Computed values

DFT-PBEsol gives Co2PtNi (#65) (ε_[001] = -2.25%, uniaxial) a volume of 11.6 Å^3/atom. PBEsol+U predicts that CuAlAsCl (#160) has a volume of 21.3 Å^3/atom. DFT-PBE predicts that ordered GeS1.75Se0.25 (#160) has a volume of 20.6 Å^3/atom. DFT-PBEsol gives AuPSn2O6 (Pmm2) a volume of 12.9 Å^3/atom. rev-vdW-DF2 gives ordered Sn0.5Si1.5GeC (#156) a volume of 16.4 Å^3/atom. rSCAN predicts that LaIn6 (#125) has a volume of 27.4 Å^3/atom. DFT-PBEsol gives YInSnMoS8 (#119) (at 3 gigapascals) a volume of 23.6 Å^3/atom. DFT (LDA) predicts that TiS2 (P42/nmc) has a volume of 17.1 Å^3/atom. Experimentally, TiS2 (C2/m) has a volume of 39.12 Å³/atom (diffraction). PET-OMat-S (machine-learned potential) gives Nb5P6 (#193) a volume of 17.2 Å^3/atom. DFT-r2SCAN gives ordered In0.5Al0.5Sb (#156) a volume of 32.2 Å^3/atom. DFT-PBE gives ordered PtNi3Ge0.5Si3.5 (#6) (at 5 gigapascals) a volume of 12.9 Å^3/atom. DFT-PBEsol gives CaPbZr2O6 (#38) (at 4 gigapascals) a volume of 13.3 Å^3/atom. PET-OMat-S (machine-learned potential) gives NiAs-type BiNi a volume of 19.6 Å^3/atom. PBE+D3(BJ) predicts that In3PAs2 (#119) has a volume of 27.4 Å^3/atom. DFT-PBEsol predicts that germanium (Ge) has a volume of 23.4 Å^3/atom. When Ge (Fd-3m) is measured, the volume is 22.64 Å³/atom (298 K, diffraction). DFT-PBEsol gives SrPd2AsBi (#107) a volume of 22.4 Å^3/atom.